Within MACE-MPA-0 (machine-learned potential), PdPt5GeSi5 (#6) is found to have a volume of 14.7 Å³/atom.
Within PBE+D3(BJ), WMo2ReSe8 (#187) is found to have a volume of 19.6 Å³/atom.
double perovskite LiLa2RuO6 (-2.25% biaxial strain parallel to (010)) was studied in PET-OMat-S (machine-learned potential), where its volume equals 12.4 Å³/atom. Experimentally, unstrained LiLa2RuO6 (P21/c) has a volume of 12.20 Å³/atom (diffraction).
Within MACE-MPA-0 (machine-learned potential), Ba2Mn2Sb2O (#194) (+1% biaxial strain parallel to (0001)) is found to have a volume of 29.2 Å³/atom. In the lab, unstrained Ba2Mn2Sb2O (P63/mmc) shows a volume of 27.50 Å³/atom (diffraction).